- IrGe in Pnma, #62: vdW-DF2 E_f -0.2 eV per atom; vs lab value: formation enthalpy = -66.21 kJ/mol (direct synthesis calorimetry)